[r²SCAN+U] Fe₂WO₆ in P4₂/mnm: formation energy = -1.9 eV atom⁻¹
[PBE0] Magnéli phase V₅O₉: formation energy = -2.7 eV atom⁻¹ [measured: formation enthalpy = -3393 kJ/mol (powder, 298.15 K, combustion calorimetry)]
[rev-vdW-DF2] InAsS₃ in Cmc2₁: formation energy = -0.4 eV atom⁻¹
[r2SCAN] Ti₃WMo₂B₄ in Amm2: formation energy = -0.7 eV atom⁻¹
[r²SCAN+rVV10] Hg₂Cd₂TeS₃ in C2: formation energy = -0.4 eV atom⁻¹
[r2SCAN] Sc₃In₂Te₆ in C2/m: formation energy = -1.1 eV atom⁻¹
[r²SCAN+rVV10] Sb₃AsS₆ in Pmc2₁: formation energy = -0.3 eV atom⁻¹
[HSE06] chalcopyrite CdSnP₂: formation energy = -0.2 eV atom⁻¹ [measured: formation enthalpy = -89.8 kJ/mol]